hexagonal LuMnO3 (P63cm): theory against experiment

Volume
- expt.: 11.96 Å³/atom (293 K, diffraction)
- expt.: 12.04 Å³/atom (diffraction)
- calculated, vdW-DF-cx: 11.73 Å³/atom
- calculated, r²SCAN0: 11.8 Å³/atom
- calculated, optB88-vdW: 12 Å³/atom
- calculated, DFT-PBEsol: 11.62 Å³/atom
- calculated, DFT-PBE: 12.12 Å³/atom
- calculated, DFT-r2SCAN: 11.86 Å³/atom
- calculated, DFT (LDA): 11.21 Å³/atom
- calculated, MS2: 11.82 Å³/atom
- calculated, r²SCANh: 11.85 Å³/atom
- calculated, RPBE: 12.5 Å³/atom
- calculated, DFT-HSE06: 11.95 Å³/atom
- calculated, BLYP: 12.48 Å³/atom
- calculated, vdW-DF2: 12.75 Å³/atom
- calculated, PBE0: 11.95 Å³/atom